First-principles data

- Zr2Fe2RhPdAl2 in P-4m2, on the lattice of Ti2Fe2RhPdAl2: HSE12s calculated bandgap energy 0.00 eV
- Ti5W in Amm2: GGA-PBEsol calculated bandgap energy 0.00 eV
- SrCa3V2O8 in Amm2: HSE calculated bandgap energy 0.00 eV
- Ga2TeS in P-3m1: B1WC calculated bandgap energy 0.81 eV
- Ti2InAl in P4/mmm, +1.6% biaxial strain in the (100) plane, other dimensions held: HSE calculated bandgap energy 0.00 eV
- MgGeS3 in Pnma: evGW@r2SCAN calculated bandgap energy 1.17 eV
- wurtzite ZnTe in P63mc, +2% uniaxial strain along [11-20]: GGA-PBEsol calculated bandgap energy 1.23 eV [expt.: ZnTe (P63mc): band gap = 2.3 eV (nanostructure, micro-photoluminescence of single nanowires at room temperature)]
- FrRb2NbTe4 in I-42m: LAK calculated bandgap energy 1.44 eV